Computed values

| compound | symmetry | system | theory | remark | result | experimental value |
|---|---|---|---|---|---|---|
| Ta2Nb3 | I4/mmm | on the lattice of Ta2Mo3 | r2SCAN+SOC | - | mean density of states in a window of roughly ±0.2 eV centred on E_F 1.280 states/eV per atom | - |
| Pb2Li4S5O | #8 | - | r²SCAN | - | atomic volume 20.7 A^3/atom | - |
| Ga2Cu4AgLiS8 | #38 | pressurized to 15 GPa | r²SCAN | - | mean density of states in a window of roughly ±0.4 eV centred on E_F 0.503 states/eV per atom | - |
| HgPb4Te5 | #139 | +2% (001) biaxial strain, out-of-plane dimension fixed | r²SCAN | doubtful: the average over energy may be far from the value at the Fermi level itself, and can even change the other way | mean density of states in a window of roughly ±0.2 eV centred on E_F 0.168 states/eV per atom | - |
| C14N2H6SeS | #1 | pressurized to 3 GPa | HSE06+D3(BJ) | - | calculated smallest direct gap 2.285 eV | - |
| PbS | Cmcm | at 2 GPa | r2SCAN+rVV10 | - | longest Pb bond length in the first coordination shell 2.946 angstrom; ΔV/V_0 -4.372 % | - |
| Mn2ZnC | R-3m | - | RPA@PBEsol | doubtful: it includes the strain energy of another functional's geometry | formation energy -0.07 eV per atom | - |
| TiSHCl | #160 | (0001) plane strained biaxially by +0.8% | CHGNet 0.3.0+D3(BJ) (machine-learned potential) | - | strain energy 0.760 meV atom⁻¹; average in-plane normal stress (+ tensile, − compressive) 0.991 GPa | - |
| In3Al3P2As4 | P3m1 | +1.5% biaxial strain in the (0001) plane, other dimensions held | PBEsol | - | conduction-band effective mass 0.05 m₀ | - |
| Ca2In3MnS8 | R-3m | - | PBEsol | - | atomic volume 23.4 A^3/atom | - |
| Ti2Br3ClI2 | #6 | under +3% shear between [001] and [010] | HSE06+D3 | - | calculated band-gap energy 1.59 eV | - |
| C10H24Cu2N4O8 | P-1 | - | HISS | not the ground state; doubtful: the k-points may have missed a band edge, or a crossing of bands | conduction-band effective mass 5.60 m₀ | - |
| Ca2Ga2O5 | Ima2 | +2% biaxial strain in the (001) plane | PBEsol | - | calculated band-gap energy 1.92 eV | - |
| Al3Cu10Ni | #156 | pressurized to 16 GPa | PBEsol | doubtful | mean density of states in a window of roughly ±0.4 eV centred on E_F 0.379 states/eV per atom | - |
| potassium tetrafluoromanganate(II) | #139 | - | PBEsol+SOC | - | largest atomic spin magnetic moment 4.543 μ_B; magnitude of the largest atomic orbital magnetic moment 0.000 μ_B | ordered moment 4.54 μB (K2NiF4 type, single crystal, for Mn, 4.2 K, neutron scattering) |
| tungsten(VI) oxide | #113 | +1.5% (110) biaxial strain, out-of-plane dimension fixed | HSE06 | - | calculated smallest direct gap 2.533 eV; strain energy 6.034 meV atom⁻¹; average in-plane normal stress (+ tensile, − compressive) 4.824 GPa | unstrained WO3 (P21/c): smallest direct gap 3.5 eV (direct optical gap, photoelectrochemical) |
| HfSi5N8 | #82 | (001) plane strained biaxially by +2% | PBEsol | - | calculated band-gap energy 3.16 eV | - |
| AgAlTiSe4 | I-4 | - | HSE06 | - | lattice parameter a 5.908 angstrom; cell parameter along the c axis 10.71 angstrom; crystallographic density D_x 4.431 g/cc; mean NN distance 2.432 angstrom | - |
| SnV2 | #139 | +4.5% (001) biaxial strain, out-of-plane dimension fixed | r²SCAN | - | mean density of states in a window of roughly ±0.2 eV centred on E_F 0.646 states/eV per atom; average electron speed at the Fermi level 3.180 10⁵ m/s; strain energy 64.16 meV atom⁻¹; average in-plane normal stress (+ tensile, − compressive) 13.18 GPa | - |
| Nb4Al2BC | P312 | - | MACE-MPA-0 (machine-learned potential) | - | shear modulus (VRH average) 82.06 GPa; isotropic Young's modulus in the Voigt–Reuss–Hill (VRH) scheme 208.0 GPa; single-crystal elastic constant C11 251.2 GPa; single-crystal elastic constant C12 115.9 GPa; single-crystal elastic constant C13 93.33 GPa; single-crystal elastic constant C33 237.9 GPa | - |
| C6H3Cl3 | #15 | - | LDA | - | calculated smallest direct gap 3.767 eV | - |
| PdPt5S12 | #12 | uniaxial strain ε = +0.8% along [100] | rev-vdW-DF2 | - | calculated smallest direct gap 0.635 eV | - |
| C7H5F2NO | #4 | - | LDA | - | atomic volume 9.1 A^3/atom | volume 10.34 Å³/atom (123 K, diffraction) |
| Al4GaPAs4 | #160 | - | r²SCAN | - | crystallographic density D_x 3.777 g/cc; mean NN distance 2.429 angstrom; lattice parameter a 3.984 angstrom; cell parameter along the c axis 48.78 angstrom; average distance from the Ga site to its 4 nearest neighbors 2.449 angstrom | - |